## NO2 in P-1, at 8 GPa
SevenNet-l3i5+D3(BJ) (machine-learned potential) results
cell volume per atom: 10.2 Å³ per atom
experiment: NO2 (P21/c) at ambient pressure: volume = 13.54 Å³/atom (228 K, diffraction)